First-principles data

| crystal | space group | case | expt. | functional | remark | result |
|---|---|---|---|---|---|---|
| NiCl₂ (nickel dichloride) | P6₃mc | - | NiCl2 (R-3m): ordered moment 2.11 μB (for Ni) | HISS | - | mh* (harmonic average over directions) 1.136 m0; largest local spin magnetic moment μ_spin 1.712 μ_B |
| (110)-oriented B19 WIr surface | Pmma | thickness t = 5.9 Å | - | DFT-PBEsol | - | density of states within about 0.2 eV of the Fermi energy 0.951 states/eV per atom |
| AlSb (aluminium antimonide) | P4₂/mnm | Heᵢ×, 32-atom host supercell, Al-rich regime | - | DFT (LDA) | doubtful: it includes the strain energy of another functional's geometry | defect formation enthalpy ΔHf 0.24 eV |
| stannite copper cadmium tin selenide | - | - | - | M08-HX | - | calculated E_LUMO − E_HOMO 3.258 eV |